First-principles data

TASK run on rhombohedral Bi1 Br6 Li1 Na2 [R3, rhombohedral] finished: calculated min. direct gap = 4.716 eV
HSE06 run on Al2NP [Cm], -1% uniaxial strain along [100] finished: calculated min. direct gap = 1.001 eV
r2SCAN+D3(BJ)-ATM run on In5PAs3Sb [Imm2] (remark: doubtful: the gap is so narrow that the bands may be crossed or inverted) finished: calculated min. direct gap = 0.106 eV
LDA run on Al2PAs [P3m1], +3% uniaxial strain along [0001] finished: calculated min. direct gap = 2.028 eV
LDA run on rhombohedral Mg1 Pb3 Se2 Te2 [R3m, rhombohedral], under biaxial strain of +2% in the (10-10) plane, other dimensions fixed finished: calculated min. direct gap = 0.518 eV
rMS-RPBEl run on trigonal Ag3 Rb1 Te2 [P-3m1, trigonal], +1.6% (0001) biaxial strain finished: calculated min. direct gap = 2.472 eV
PBEsol+D3(BJ) run on monoclinic Li1 Rb1 S2 Zn1 [C2/c, monoclinic], +3% (100) biaxial strain finished: calculated min. direct gap = 2.392 eV
DD-r2SCANH run on tetragonal Ba1 Cu2 S2 [I41/amd, tetragonal] finished: calculated min. direct gap = 3.137 eV [measured: Ba1 Cu2 S2 (α, Pnma): band gap = 2.3 eV]
r2SCAN+D3(BJ) run on BSi2As [I-42d], +1.5% biaxial strain in the (001) plane finished: calculated min. direct gap = 0.221 eV
HISS run on InGaY4N6 [Cm] finished: calculated min. direct gap = 2.658 eV
TPSSh run on orthorhombic FeSe2, at 8 GPa finished: calculated min. direct gap = 1.955 eV
r2SCAN run on tetragonal ordered CuIn0.5Ga0.5Te2 [I-4, tetragonal] finished: calculated min. direct gap = 0.596 eV [measured: CuIn0.5Ga0.5Te2 (alloy, I-42d): band gap = 1.27 eV (film, optical absorption)]
mBJ run on trigonal As2 Ba2 Sr1 [P-3m1, trigonal], -1.5% (0001) biaxial strain finished: calculated min. direct gap = 1.455 eV
B3LYP run on orthorhombic As1 B4 P1 Sb2 [Amm2, orthorhombic], -1.5% (010) biaxial strain finished: calculated min. direct gap = 1.836 eV
mTASK run on 10H-SiC [P3m1, trigonal], under uniaxial strain of +1% in the [0001] direction, other dimensions fixed finished: calculated min. direct gap = 3.982 eV [measured: unstrained SiC (3C, F-43m): smallest direct gap = 6.0 eV (298 K)]
MN12-SX run on orthorhombic N3 V1 Zn2 [Cmc21, orthorhombic] finished: calculated min. direct gap = 2.628 eV [measured: N3 V1 Zn2 (alloy, P63mc): band gap = 2.15 eV (film, optical transmittance edge)]
PBEsol run on tetragonal ordered Mg0.75Zn0.25Se [I-42m, tetragonal] finished: calculated min. direct gap = 2.167 eV
LDA run on ThNBr [P4/nmm], -1% biaxial strain in the (001) plane (remark: doubtful: it relaxed to a cell whose proportions differ from the given one's by over 8%) finished: calculated min. direct gap = 2.304 eV
DSH run on monoclinic Al1 B1 N2 [Cm, monoclinic], +0.75% (001) biaxial strain finished: calculated min. direct gap = 5.510 eV
HSE06+D3(BJ) run on monoclinic S4 Sn1 Te1 [P2/m, monoclinic] finished: calculated min. direct gap = 1.679 eV
HSE03 run on orthorhombic As1 Ca2 Cl1 Mg2 S2 [Imm2, orthorhombic], at the lattice parameters of Ca2Mg2AsSe2Cl finished: calculated min. direct gap = 2.347 eV
r2SCAN0 run on CdI2-type SiS2 [P-3m1, trigonal], uniaxially strained by +1% along [11-20] finished: calculated min. direct gap = 3.842 eV
MS0 run on rhombohedral ordered Cd0.6Hg0.4S [R3m, rhombohedral], under uniaxial strain of -3% in the [0001] direction, other dimensions fixed finished: calculated min. direct gap = 0.516 eV
PBEsol run on Sr2AlNbO6 [I4/m], +1.2% uniaxial strain along [110] finished: calculated min. direct gap = 3.019 eV
RS-DDH run on Sr2GeS4 [P21/m] finished: calculated min. direct gap = 4.019 eV
LDA run on monoclinic ordered SbSeBr0.75Cl0.25 [Cm, monoclinic] finished: calculated min. direct gap = 0.773 eV
HSE06 run on tetragonal O4 Si1 Zn2 [I-42m, tetragonal], under uniaxial strain of +1% in the [001] direction, other dimensions fixed finished: calculated min. direct gap = 5.124 eV [measured: unstrained O4 Si1 Zn2 (willemite, R-3): band gap = 5.4 eV]
GW (G₀W₀@r2SCAN) run on hexagonal Al1 As1 H1 Na1 [P63mc, hexagonal], uniaxially strained by -2% along [11-20] finished: calculated min. direct gap = 3.905 eV
HSE06 run on cubic Ir1 Si1 V1 [F-43m, cubic] finished: calculated min. direct gap = 2.037 eV, mh* (harmonic average over directions) = 0.736 m0
TASK run on rhombohedral Au1 Ca2 P1 [R3m, rhombohedral] finished: calculated min. direct gap = 1.278 eV
GW (G₀W₀@r2SCAN) run on orthorhombic-I ZrO2 finished: calculated min. direct gap = 5.460 eV [measured: ZrO2 (monoclinic, P21/c): smallest direct gap = 5.3 eV (electron energy loss spectroscopy)]
HSE06 run on tetragonal Si5 Sn1 [I-4m2, tetragonal], at 4.5 GPa finished: calculated min. direct gap = 0.864 eV